evGW@r2SCAN predicts that 4H-zinc sulphide (P = 2.5 GPa) has a calculated band gap of 4.20 eV. As measured, ZnS (4H, P63mc) at ambient pressure has a band gap of 3.85 eV.
LAK gives zinc-blende SnSi an energy of mixing from Si and Sn in the Fd-3m structure of 188.3 meV/atom.
r²SCAN predicts that KAsF4 in C2, monoclinic has a lattice constant b of 4.542 Å, a lattice constant c of 6.099 Å, a density of 3.089 g/cm³, a mean distance to the nearest neighbour of 1.981 Å, a β of the conventional cell of 109.7 ° and a longest distance from As to its first shell of neighbours of 1.932 Å.
TM gives HfSnO4 in Cmmm, orthorhombic (P = 7.5 GPa) a volume of 12.0 Å³ per atom.
GGA-PBEsol gives MgZn2SeTe2 in P3m1, trigonal ([0001] axis strained uniaxially by +2.4%) a lowest optical phonon at the zone centre (negative if imaginary) of 37.82 cm⁻¹, a mean lattice thermal conductivity at 300 K of 6.377 W/(m K), a lattice thermal conductivity across the c axis at 300 K of 6.641 W/(m K), a lattice thermal conductivity along the c axis at 300 K of 5.850 W/(m K) and a mean lattice thermal conductivity at 300 K with a single isotope of each element of 6.593 W/(m K).
LDA predicts that CuAg3In2 in P2/m, monoclinic has a calculated band gap of 0.00 eV.
GGA-PBEsol predicts that NbPdGe in P63mc (remark: doubtful) has a resistivity at 300 K of 136.4 μΩ cm.
DD-RSH-CAM predicts that thorium nitride chloride (ThNCl) in R-3m, rhombohedral has a calculated band gap of 3.82 eV. As measured, ThNCl (P4/nmm) has a band gap of 3.79 eV (UV-vis diffuse reflectance).
MACE-MPA-0 (machine-learned potential) gives Ag4Ge2Te5S in Cm, monoclinic a shear modulus (Hill average) of 9.99 GPa, a Young's modulus (Hill average) of 27.39 GPa, a highest zone-centre vibration of the computed cell of 245.5 cm⁻¹, an energy of mixing from Ag2GeS3 and Ag2GeTe3 in the Cmc21 structure of 9.504 meV/atom, a Poisson's ratio (Hill average) of 0.371 and a longitudinal speed of sound in a polycrystal of 2.941 km/s.
GGA-PBEsol gives SnHf3CGe3 in P3m1, trigonal (remark: doubtful: it relaxed to a cell whose proportions differ from the given one's by over 8%) a volume of 23.6 Å³ per atom.
HSE06 gives ZrHfNbN3 in P3m1, trigonal a density of states within about 0.2 eV of the Fermi level of 0.273 states/eV per atom, a shear modulus (Hill average) of 173.1 GPa, a Young's modulus (Hill average) of 434.3 GPa, an elastic constant C11 of 506.7 GPa, an elastic constant C12 of 167.3 GPa and an elastic constant C13 of 208.5 GPa.
r2SCAN+SOC gives Rh2PdAuNi4Ge4 in I4mm (+1.6% biaxial strain in the (001) plane, other dimensions held) a density of states within about 0.4 eV of the Fermi level of 0.331 states/eV per atom, an energy relative to the unstrained cell of 8.114 meV/atom and a mean in-plane stress, positive in tension of 5.786 GPa.
GGA-PBEsol gives ZrMo2N in P4/nmm, tetragonal a bulk modulus of 262 GPa.
r²SCAN predicts that Sc3In3BN7 in R3m, rhombohedral has a volume of 11.1 Å³ per atom.
DD-r2SCANH gives In3Al2P4Sb in Imm2, orthorhombic ([100] axis strained uniaxially by +1.6%) a calculated band gap of 1.54 eV.
r2SCAN-L predicts that L10 iron platinum in P4/mmm, tetragonal (+3% strain along [100], no Poisson relaxation) has a density of states within about 0.2 eV of the Fermi level of 0.701 states/eV per atom, a mean Fermi velocity of 4.745 10⁵ m/s, a spin polarisation near the Fermi level of -51.75 %, a largest spin moment on one atom of 3.080 μB, an energy relative to the unstrained cell of 10.70 meV/atom and a uniaxial stress, positive in tension of 9.463 GPa. When FePt (P4/mmm) is measured, the ordered moment is 2.8 μB (for Fe, by neutron diffraction, on a bulk sample).
GGA-PBEsol gives Sc2PC in R-3m, rhombohedral a formation energy of -0.88 eV per atom.
LDA predicts that silver aluminium telluride (AgAlTe2) in P-4m2, tetragonal has an elastic constant C13 of 48.36 GPa, an elastic constant C33 of 74.17 GPa, an elastic constant C44 of 23.12 GPa, a Poisson's ratio (Hill average) of 0.359, a longitudinal speed of sound in a polycrystal of 3.768 km/s and a transverse speed of sound in a polycrystal of 1.769 km/s.
GFN1-xTB (tight binding) gives In2Ga2P3As in Fmm2, orthorhombic a volume of 24.2 Å³ per atom.
LDA gives B2 FeV (-3% biaxial (001) strain at constant perpendicular cell length) (remark: without LO-TO splitting) a highest zone-center phonon frequency of 224 cm⁻¹.
PET-OMat-S (machine-learned potential) predicts that In5As3SO2 in Pmm2 (remark: without LO-TO splitting) has a highest zone-center phonon frequency of 469 cm⁻¹.
PET-OMAD-S (machine-learned potential) gives ScAlIr2 in P4/mmm, tetragonal a bulk modulus of 200 GPa.
HSE06 predicts that CrHfAs2 in P-3m1 (-1% biaxial strain in the (0001) plane) has a volume of 18.4 Å³ per atom.
r²SCAN predicts that Be5Pd in F-43m, cubic has an electron-phonon coupling constant λ of 0.265 and an electrons' mean free path at 300 K of 12.57 nm.